Computed values

In experiments on unstrained Li3N (P6/mmm), the volume is 11.36 Å³/atom (diffraction). At the r2SCAN level, α-Li3N (biaxially strained by +2% in the (0001) plane) shows a cell volume per atom of 11 A^3/atom. According to PBEsol+D3(BJ), ordered InP0.25As0.5Sb0.25 [Amm2] has a cell volume per atom of 29 A^3/atom. At the PBEsol level, Ru3SiGe4 [P3m1] (biaxially strained by -0.75% in the (0001) plane) shows a cell volume per atom of 17 A^3/atom. At the PBE level, CsBa2AsCl2 [P-6m2] (+1.5% uniaxial deformation along [11-20]) shows a cell volume per atom of 40 A^3/atom. According to PBEsol, ordered Ge0.5Si0.5C [P-4m2] has a cell volume per atom of 11 A^3/atom. According to SevenNet-0 (machine-learned potential), Sr2TiSnO6 [I4/m] (+2% uniaxial strain along [110]) has a cell volume per atom of 13 A^3/atom. Experimentally, Co (Fm-3m) has a volume of 11.17 Å³/atom (diffraction). At the PBE level, fcc Co shows a cell volume per atom of 11 A^3/atom. At the SevenNet-0 (machine-learned potential) level, Cs2LiGaCl6 [Fm-3m] shows a cell volume per atom of 27 A^3/atom.